Crystal	Symmetry	System	Theory	Remark	Volume per atom [Å³ per atom]	measured
MgZrO3	R3c	-	PBEsol	-	11.4	-
Ge2BiSb3S8	Cm	-	rev-vdW-DF2	-	23.3	-
Mg2CdZnO4	P4/mmm	-	PBEsol	-	10.6	-
anti-K2NiF4-type Ca4Sb2O	-	(001) plane strained biaxially by +1.6%	PBE+D3(BJ)	-	25.6	unstrained Ca4Sb2O (I4/mmm): volume 25.53 Å³/atom (diffraction)
WMo2	P-3m1	-1.5% uniaxial strain along [0001]	EAM (force field)	-	15.7	-
AlN	-	-	PET-OMat-S (machine-learned potential)	-	10.6	volume 10.43 Å³/atom (diffraction)
cubic perovskite CsGeI3	-	-	PBEsol	-	39.8	CsGeI3 (R3m): volume 42.79 Å³/atom (293 K, diffraction)
YSc4N5	Immm	-	PET-OMAD-S+D3(BJ) (machine-learned potential)	-	11.5	-
geikielite (MgTiO3)	R-3	-	PBE	-	10.5	volume 10.26 Å³/atom (diffraction)
FeCo6Pt	P4/mmm	(110) plane strained biaxially by +0.75%	EAM (force field)	-	11.6	-
ZrTi4N5	I4/m	(001) plane strained biaxially by +1%	PBEsol	-	10.0	-
LaAgOS	P3m1	0.5 GPa	LAK	doubtful: this method may have relaxed the cell to another structure than the given one	22.9	LaAgOS (P4/nmm) at ambient pressure: volume 18.53 Å³/atom (diffraction)